First-principles data

r2SCAN gives tetragonal SrCaMo₂O₈ (space group #82) a formation energy per atom of -2.8 eV atom⁻¹. r2SCAN+D3(BJ)-ATM gives rhombohedral MgZn₂In₂O₆ (space group #160) (remark: doubtful: it includes the strain energy of another functional's geometry) a formation energy per atom of -1.9 eV atom⁻¹. r2SCAN predicts that CaPd3Ge (space group P4mm) has a lattice constant a of 4.096 Å, a unit-cell parameter c of 5.528 Å, a mass per unit volume of 7.734 g/cm³ and an average nearest-neighbor distance of 2.520 Å. r2SCAN predicts that TiWVC3 (space group P3m1) (-1% biaxial strain in the (10-10) plane) has a calculated Eg of 0.0 eV. PBEsol predicts that monoclinic Y₄Hf₃ZrSb₄ (space group #12) has a V/N of 24 Å3/atom. MACE-MPA-0+D3(BJ) (machine-learned potential) gives α-divanadium pentoxide ((100) in-plane biaxial strain of +3%) an E_strained − E_unstrained of 6.936 meV per atom and an avg. in-plane stress (+ = tension) of 2.551 GPa. PBEsol+D3 predicts that 2H-gallium monophosphide has a V/N of 20 Å3/atom. In experiments on GaP (F-43m), the volume is 20.24 Å³/atom (diffraction). B3PW91 gives orthorhombic gallium sesquiselenide a calculated minimum direct band gap of 2.007 eV. In the lab, Ga2Se3 (α, sphalerite, F-43m) shows a smallest direct gap of 2.1 eV. rev-vdW-DF2 predicts that tetragonal LuCoIrGe₂ (space group #119) ((001) in-plane biaxial strain of +1.5%) has a V/N of 17 Å3/atom. r2SCAN0 predicts that In4GaAlNP5 (space group Cm) has a V/N of 22 Å3/atom. LAK gives WRu (space group R3) a DOS within ~0.2 eV of EF of 0.824 states/eV per atom. r2SCAN gives Cs2RuClBr5 (space group I4mm) a largest single-site spin moment (m_max) of 1.481 μB. HSE06 gives triclinic SnPbSe₄O₁₂ (space group #2) a calculated Eg of 3.4 eV. PBEsol+DMFT gives tetragonal CsCoO₂ (space group #129) (remark: not the ground state) a largest persistent d-electron local moment in the paramagnet of 3.683 μB and a largest instantaneous d-shell magnetic moment of 3.719 μB. LAK gives rhombohedral AuSn₂Sb (space group #166) ((0001) in-plane biaxial strain of +3%) a calculated Eg of 0.0 eV. PET-OMat-S (machine-learned potential) gives Cr3Co4Ge2 (space group P-3m1) a formation energy per atom of 0.0 eV atom⁻¹. AM05 predicts that rhombohedral LaAsO₃ (space group #160) has an electron effective mass of 1.25 m0. GAM predicts that monoclinic Hf₅ZrGa₃N₃ (space group #8) has a DOS within ~0.4 eV of EF of 0.341 states/eV per atom and an alloy formation enthalpy from the R3m parent compounds Hf₂GaN and Zr₂GaN of 0.326 meV per atom. HISS predicts that orthorhombic Hf₄N (space group #65) (with the lattice vectors of Ti₄N) (remark: without LO-TO splitting) has a highest Γ-point phonon frequency of 731 cm⁻¹. HSE06 gives rhombohedral Zr₃TaC₂N₂ (space group #166) ((0001) in-plane biaxial strain of -1.5%) a V/N of 12 Å3/atom. r2SCAN+D3(BJ) predicts that tetragonal CdSc₂Se₄ (space group #111) (with the lattice vectors of CdGa₂Se₄) has a mean clamped-ion dielectric constant of 6.355, a directionally averaged long-wavelength refractive index of 2.521 and a Δn (ne − no) of 0.007. PET-OMAD-S (machine-learned potential) gives monoclinic VTiGe₄ (space group #12) a V/N of 15 Å3/atom. LDA gives MgGa2Te3Se (space group P1) a V/N of 29 Å3/atom. HSE06 predicts that rhombohedral BeZnSe₂ (space group #166) has a wavenumber of the lowest-lying optical phonon at the Brillouin zone centre (negative if imaginary) of -129.5 cm⁻¹. PBEsol predicts that Ca2Y4Pt5Au (space group I4/mmm) has a compression modulus of 92 GPa. r2SCAN+rVV10 gives trigonal ordered Hf₀.₂Zr₀.₈Se₂ (space group #164) (under uniaxial strain of +2% in the [112̄0] direction) a wavenumber of the lowest-lying optical phonon at the Brillouin zone centre (negative if imaginary) of 13.38 cm⁻¹. HSE06 predicts that trigonal V₂TiSiC₄ (space group #156) has a DOS within ~0.2 eV of EF of 0.267 states/eV per atom. LDA predicts that orthorhombic In₃Ga₃As₂P₄ (space group #25) (remark: doubtful: it includes the strain energy of another functional's geometry) has a formation energy per atom of -0.3 eV atom⁻¹. HLE17 predicts that cubic FeV (space group #221) ((001) in-plane biaxial strain of -1%) (remark: doubtful) has a magnetization M of 0.0 Bohr magnetons per atom. As measured, unstrained FeV (CuZn type, Pm-3m) has a saturation moment per atom of 0.49 μB (0 K, ordered state). r2SCAN+rVV10 gives hexagonal SnVTe₄ (space group #187) a DOS within ~0.2 eV of EF of 0.413 states/eV per atom, a spin polarization near EF of 15.29 % and a largest single-site spin moment (m_max) of 1.362 μB. LAK gives trigonal CdHgSeTe (space group #156) (remark: doubtful: it includes the strain energy of another functional's geometry) a formation energy per atom of -0.3 eV atom⁻¹. rMGGAC gives tetragonal LaAsO₄ (lanthanum orthoarsenate) (space group #141) a calculated Eg of 5.2 eV.